First-principles data

When rhombohedral VS$_2$ (space group R3m) (uniaxial strain ∥ [1$\bar{1}$00]: -3.6%, transverse dimensions constant) is calculated with r2SCAN+rVV10, the magnetic moment is 0.32 μB/atom.
We ran r²SCAN on rhombohedral CdPbS$_2$ (space group R$\bar{3}$m) (remark: without LO-TO splitting) and found that its highest Γ-point phonon frequency is 257 1/cm.
We ran GGA-PBEsol on trigonal Cd$_2$BeSeTe$_2$ (space group P3m1) (remark: without LO-TO splitting) and found that its highest Γ-point phonon frequency is 474 1/cm.
We ran rev-vdW-DF2 on Sc2GeTe (space group R-3m) and found that its V/N is 23.0 Å^3/atom.
We ran r2SCAN+rVV10 on Mg2LaTaO6 (space group R-3) and found that its ΔE$_f$ is -3.18 eV per atom.
When Ag3Sb (Pmmn) is measured, a = 4.85, b = 5.99, c = 5.24 Å (diffraction, on the paper's own axes). When Ag3Sb (dyscrasite, Pmm2) is measured, the density is 9.76 g/cm³ (calculated from X-ray cell). When orthorhombic Ag$_3$Sb (space group Pmmn) is calculated with r²SCAN, the lattice parameter a is 4.885 angstrom, the lattice parameter b is 5.989 angstrom, the c is 5.324 angstrom, the calculated density is 9.498 g/cm³, the average nearest-neighbor distance is 2.954 angstrom and the mean Sb–neighbor distance (12 nearest neighbors) is 3.031 angstrom.
We ran HSE on orthorhombic Cu$_2$CoPt$_6$W$_3$ (space group Cmmm) and found that its ΔE$_f$ is -0.33 eV per atom.
When tetragonal ZnMg$_3$Se$_4$ (space group P4/mmm) is calculated with GGA-PBEsol, the elastic stiffness coefficient c$_{33}$ is 129.4 GPa, the elastic stiffness coefficient c$_{44}$ is 43.05 GPa, the Poisson's ratio (Hill) is 0.234, the isotropic aggregate V$_P$ is 5.172 km s⁻¹, the polycrystalline transverse sound velocity is 3.049 km s⁻¹ and the elastic Debye temperature θ$_D$ is 372.1 K.
We ran PET-OMat-S (machine-learned potential) on rhombohedral Au$_3$Sr (space group R$\bar{3}$m) and found that its lowest zone-centre optic mode frequency (negative when imaginary) is 32.53 1/cm.
When triclinic SnHf$_2$S$_5$Te (space group P1) is calculated with PET-MAD-S 1.6+D3(BJ) (machine-learned potential), the lowest zone-centre optic mode frequency (negative when imaginary) is 58.12 1/cm.
We ran GGA-PBEsol on cubic Ag$_5$Ca (space group F$\bar{4}$3m) and found that its near-Fermi-level density of states (DOS, window half-width ≈ 0.4 eV) is 0.413 states/eV per atom, its Hill shear modulus is 26.32 GPa, its Young's modulus (Voigt–Reuss–Hill average) is 71.58 GPa, its elastic stiffness coefficient c$_{11}$ is 111.7 GPa, its elastic stiffness coefficient c$_{12}$ is 71.90 GPa and its elastic stiffness coefficient c$_{44}$ is 31.76 GPa.
We ran optB88-vdW on tetragonal InTiHf (space group P4/nmm) and found that its near-Fermi-level density of states (DOS, window half-width ≈ 0.2 eV) is 0.965 states/eV per atom.
We ran r²SCAN on rhombohedral Ge$_3$Sn$_6$C (space group R3m) and found that its ΔE$_f$ is 0.35 eV per atom.
We ran PET-OMat-S (machine-learned potential) on tetragonal TaHfO$_4$ (space group I4$_1$md) (at the lattice parameters of HfVO$_4$) and found that its lowest zone-centre optic mode frequency (negative when imaginary) is 27.04 1/cm.
When BaSrNi4 (space group Immm) is calculated with HSE (remark: without LO-TO splitting), the highest Γ-point phonon frequency is 256 1/cm.
Measurements on CdSe (P63mc) at ambient pressure find a bulk modulus of 55 GPa. We ran GGA-PBEsol on wurtzite CdSe (space group P6$_3$mc) (at 2 gigapascals) and found that its B$_0$ is 61 GPa.